Simulation summary

revTPSS gives Au in Fm-3m a calculated band gap of 0.00 eV. In the lab, Au (Fm-3m) shows a band gap of 0 eV (a metal, no gap).

optB88-vdW gives LaAlO3 in I4/mcm, tetragonal a calculated smallest direct gap of 3.671 eV. Experiment gives LaAlO3 (R-3c) a band gap of 5.6 eV (single crystal, optical measurement).

HSE06@PBE gives PbF2 in P212121 (on the lattice of SnF2) a calculated band gap of 5.47 eV. In the lab, unstrained PbF2 (Fm-3m) shows a band gap of 5.84 eV (298 K, reflectance).

DFT-LDA gives ordered InP0.5As0.5 in P3m1, trigonal (remark: doubtful) an elastic constant C44 of 25.16 GPa, a Poisson's ratio (Hill average) of 0.311, a Vickers hardness (empirical estimate) of 3.948 GPa, a longitudinal speed of sound in a polycrystal of 4.221 km/s, a transverse speed of sound in a polycrystal of 2.210 km/s and an elastic Debye temperature of 248.4 K.